Measurements on ScN (Fm-3m) find a volume of 11.39 Å³/atom (diffraction). At the r2SCAN level, h-ScN (space group P6$_{3}$/mmc) shows an average volume per atom of 13 Å³/atom.
At the r2SCAN level, Al2VO4 (space group Imma) shows an E$_{form}$ of -3.0 eV per atom.
According to r2SCAN, Mn2BiSb (space group P4mm) (remark: the magnetic order is undecided) has a site magnetic moment (max.) of 4.18 μ_B, a μ_0M_s of 0.00 T, a magnitude of the spin polarisation of the Fermi-level density of states of 0.00 % and an energy of the lowest non-ferromagnetic order relative to the ferromagnetic state of 0.0 meV per magnetic atom.
At the PBEsol+DMFT at 600 K with a fixed double counting, paramagnetic level, Zr6CoIn2 (space group P-62m) shows a PM-state E$_{gap}$ (DMFT) of 0.0 eV, a correlation-induced mass enhancement calculated with DMFT of 1.02, a Sommerfeld parameter γ per f.u. in dynamical mean-field theory (DMFT) of 34.7 mJ/(mol K²), a largest single-axis instantaneous local moment from dynamical mean-field theory of 1.45 μ_B and a largest long-time local moment (z component, paramagnetic DMFT) of 0.09 μ_B.
According to r2SCAN, TiCrB$_{3}$ (space group Cmcm) has a relative gain in the moments on expanding the lattice by 1% in volume of 8.07 %.
According to r2SCAN, Zr$_{4}$PtB$_{6}$ (space group P$\bar{6}$m2) has an average volume per atom of 12 Å³/atom.
At the r2SCAN level, Li$_{3}$O (space group Pm$\bar{3}$m) shows a crystal density of 1.10 g/cm^3, a cohesive energy of 3.21 eV per atom and a density of states at the Fermi level of 0.118 per eV per atom.
According to rev-vdW-DF2, TiNF (space group P3m1) has an E$_{form}$ of -2.2 eV per atom.
According to HSE06, (NH$_{4}$)$_{3}$NaLiAl$_{7}$TiF$_{30}$ (space group P1) has an E$_{form}$ of -2.8 eV per atom.
At the r2SCANh level, SbI$_{2}$Cl (space group P$\bar{1}$) shows an E$_{form}$ of -0.6 eV per atom.
At the r2SCAN+U+rVV10 level, SnV$_{2}$O$_{5}$ (space group C2/c) shows a crystal density of 5.61 g/cm^3 and a decomposition energy (negative if stable) of 30 meV per atom.
At the r2SCAN level, TiCu$_{3}$Si$_{3}$ (space group Cmcm) shows an E$_{form}$ of -0.2 eV per atom.
At the r2SCAN level, L12 CoNi$_{3}$ shows a crystal density of 9.16 g/cm^3, a decomposition energy (negative if stable) of 29 meV per atom, a cohesive energy of 4.66 eV per atom and a density of states at the Fermi level of 1.27 per eV per atom.
In the lab, CrS (C2/c) shows an ordered moment of 3.4 μB (monoclinic, for Cr, neutron diffraction). At the r2SCAN level, monoclinic CrS shows a site magnetic moment (max.) of 3.31 μ_B, a μ_0M_s of 0.00 T and an energy of the lowest non-ferromagnetic order relative to the ferromagnetic state of -104 meV per magnetic atom.
According to r2SCAN+U, NiFeHfO$_{5}$ (space group P$\bar{1}$) has a crystal density of 7.44 g/cm^3 and a decomposition energy (negative if stable) of 78 meV per atom.
At the r2SCAN+rVV10 level, BaNiS2 (space group Cmcm) shows a rigidity modulus of 27 GPa and a Young's modulus (Y) of 69 GPa.
According to r2SCAN, WRu (space group Pmma) has a crystal density of 16.07 g/cm^3, a cohesive energy of 7.03 eV per atom and a density of states at the Fermi level of 0.967 per eV per atom.
At the r2SCAN level, Ba$_{3}$Nb$_{2}$O$_{8}$ (space group C2/m) shows an E$_{form}$ of -3.2 eV per atom.
At the r2SCAN+DMFT at 600 K with U = 6.2 eV and a fixed double counting level, ScZrTiFe$_{6}$ (space group I$\bar{4}$m2) (u: 6.2, double counting: fixed, bands: r2scan, kelvin: 600) shows a magnetic-ion share of the DMFT DOS at the gap edge where that share is smaller (0 if gapless or if a wide band sets the gap) of 0.00 %.
According to derived from the RPA on the volume (on r2SCAN's orbitals), rock-salt ThC (space group Fm-3m) has a thorium density in the compound from the random-phase approximation of 9.97 g/cm^3.
At the r2SCAN level, BaMn$_{2}$O$_{3}$ (space group Fdd2) shows a calculated minimum direct band gap of 1.79 eV.
According to r2SCAN, AcZr$_{5}$Ga$_{3}$ (space group P6/mmm) has a crystal density of 7.39 g/cm^3, a decomposition energy (negative if stable) of 337 meV per atom, a cohesive energy of 4.69 eV per atom and a density of states at the Fermi level of 0.64 per eV per atom.
At the r2SCAN level, ZrV$_{2}$H (space group C2) shows a crystal density of 6.07 g/cm^3, a decomposition energy (negative if stable) of 63 meV per atom, a cohesive energy of 4.52 eV per atom and a density of states at the Fermi level of 0.87 per eV per atom.
At the r2SCAN level, SrTaCu$_{2}$As$_{3}$ (space group P$\bar{4}$m2) shows a net spin moment of 0.0 μB per atom.
At the r2SCAN+rVV10 level, CuMgNiCoSe$_{4}$ (space group I$\bar{4}$) shows a site magnetic moment (max.) of 2.07 μ_B, a μ_0M_s of 0.00 T, a magnitude of the spin polarisation of the Fermi-level density of states of 31 % and an energy of the lowest non-ferromagnetic order relative to the ferromagnetic state of -110 meV per magnetic atom.
At the r2SCAN level, Y2AgCuO4 (space group Amm2) shows an average volume per atom of 13 Å³/atom.
At the r2SCAN+rVV10 level, Au$_{2}$RuTe$_{3}$ (space group P$\bar{3}$1m) shows an average volume per atom of 23 Å³/atom.
At the r2SCAN+rVV10 level, Hf$_{2}$SnO$_{6}$ (space group P2$_{1}$/c) shows an average volume per atom of 12 Å³/atom.
According to HSE06 fit to orders, VO (space group Pbcm) (transition: Néel) has a MFA antiferromagnetic ordering temperature T_N by total-energy mapping with the HSE06 hybrid functional of 1710 K, a θ$_{CW}$ (HSE06, fit to magnetic configurations) of -2679 K, a magnon bandwidth W from a fit to HSE06 energies of magnetic configurations of 341 meV and a magnon speed from a fit to HSE06 energies of magnetic configurations of 60.7 km s⁻¹.
As measured, DyFeO3 (Pnma) has a band gap of 2.1 eV (nanostructure). According to HSE06, DyFeO$_{3}$ orthoferrite (remark: 4f levels left out) has a calculated minimum direct band gap of 3.62 eV.
At the r2SCAN level, W$_{4}$Si$_{3}$ (space group P4/nmm) shows a decomposition energy (negative if stable) of 1 meV per atom, a cohesive energy of 6.76 eV per atom and a density of states at the Fermi level of 0.17 per eV per atom.
According to r2SCAN, Fe$_{2}$AsSe$_{3}$ (space group Pm) has a crystal density of 7.12 g/cm^3, a decomposition energy (negative if stable) of 85 meV per atom, a cohesive energy of 3.55 eV per atom and a density of states at the Fermi level of 0.06 per eV per atom.